With MACE-MPA-0 (machine-learned potential), we obtain for HfZr$_3$Se$_8$ (hafnium zirconium selenide) (P$\bar{4}$3m, No. 215) (at 2 GPa) a cell volume per atom of 23.7 Å³/atom.
With GGA-PBEsol, we obtain for Pb2MgSe2Te (P-3m1) a cell volume per atom of 27.3 Å³/atom.
When unstrained BiAsO4 (I41/a) is measured, the volume is 12.58 Å³/atom (diffraction). With PET-MAD-S 1.6+D3(BJ) (machine-learned potential), we obtain for BiAsO$_4$ (I4$_1$/a, No. 88) (-1% biaxial strain in the (001) plane) a cell volume per atom of 12.4 Å³/atom.
With GGA-PBEsol, we obtain for Hf$_2$ZrMoN$_4$ (hafnium zirconium molybdenum nitride) (P3m1, No. 156) (+0.8% uniaxial strain along [11-20]) a cell volume per atom of 11.4 Å³/atom.
Calculations on Li$_2$HfMoO$_6$ (lithium hafnium molybdenum oxide) (R3, No. 146) (+1.6% biaxial strain in the (0001) plane) with GGA-PBEsol yield a cell volume per atom of 11.4 Å³/atom.
With GGA-PBEsol, we obtain for intermetallic Fe$_5$Co$_3$ (C2/m, No. 12) (+1.2% biaxial strain in the (001) plane) a cell volume per atom of 11.1 Å³/atom.
With SevenNet-l3i5+D3(BJ) (machine-learned potential), we obtain for SbY$_3$O$_6$ (R3, No. 146) a cell volume per atom of 14.8 Å³/atom.
With GGA-PBE, we obtain for In$_2$AlAs$_3$ (indium aluminum arsenide) (P3m1, No. 156) a cell volume per atom of 27.7 Å³/atom.
Calculations on W2Ta2STe7 (Cm) with rev-vdW-DF2 yield a cell volume per atom of 25.3 Å³/atom.
With GGA-PBE, we obtain for intermetallic LiCu$_3$In$_2$ (P6$_3$/mmc, No. 194) a cell volume per atom of 18.9 Å³/atom.
With GGA-PBEsol, we obtain for MgCdHF3 (Cmcm) (+1.5% biaxial strain in the (001) plane) a cell volume per atom of 12.6 Å³/atom.
Calculations on AsGa3N4 (P3m1) with PET-OMat-S (machine-learned potential) yield a cell volume per atom of 12.9 Å³/atom.
With DFT-LDA, we obtain for TiPS$_3$ (C2/m, No. 12) a cell volume per atom of 17.8 Å³/atom.
With PET-MAD-S 1.6 (machine-learned potential), we obtain for InBP$_2$ (R3m, No. 160) (+2.4% biaxial strain in the (0001) plane) a cell volume per atom of 18.8 Å³/atom.
Experiment gives ZrO2 (P42/nmc) a volume of 11.16 Å³/atom (diffraction). Calculations on tetragonal ZrO$_2$ with PET-MAD-S 1.6+D3(BJ) (machine-learned potential) yield a cell volume per atom of 11.2 Å³/atom.
Measurements on unstrained BN (F-43m) find a volume of 5.91 Å³/atom (diffraction). Calculations on BN (Fmm2, No. 42) (+1.2% uniaxial strain along [100]) with DFT-LDA yield a cell volume per atom of 8.9 Å³/atom.
Experiment gives unstrained CrSi2 (P6422) a volume of 12.02 Å³/atom (diffraction). Calculations on C40 CrSi$_2$ (+1.2% uniaxial strain along [0001]) with DFT-LDA yield a cell volume per atom of 11.5 Å³/atom.
With r2SCAN meta-GGA, we obtain for Pt$_4$SiGe$_3$ (Pm, No. 6) a cell volume per atom of 16.1 Å³/atom.
With PET-OMAD-S (machine-learned potential), we obtain for intermetallic Ru$_5$Pt$_3$ (Pmm2, No. 25) (-1% uniaxial strain along [100]) a cell volume per atom of 13.9 Å³/atom.
Experimentally, Al (Fm-3m) has a volume of 16.60 Å³/atom (diffraction). With CHGNet 0.3.0 (machine-learned potential), we obtain for Al (Fm-3m) a cell volume per atom of 16.5 Å³/atom.
With r2SCAN+D3(BJ), we obtain for Sn$_5$CdO$_6$ (tin cadmium oxide) (Pm, No. 6) a cell volume per atom of 17.0 Å³/atom.
With PET-OMAD-S (machine-learned potential), we obtain for TiSnS$_4$ (titanium tin sulfide) (Imma, No. 74) (+2% uniaxial strain along [100]) a cell volume per atom of 21.3 Å³/atom.
With PET-OMAD-S (machine-learned potential), we obtain for GeSiN2O (Cc) (+0.5% biaxial strain in the (100) plane) a cell volume per atom of 13.0 Å³/atom.
Calculations on CdZnO$_2$ (cadmium zinc oxide) (P3m1, No. 156) (-1% biaxial strain in the (0001) plane) with r2SCAN meta-GGA yield a cell volume per atom of 13.9 Å³/atom.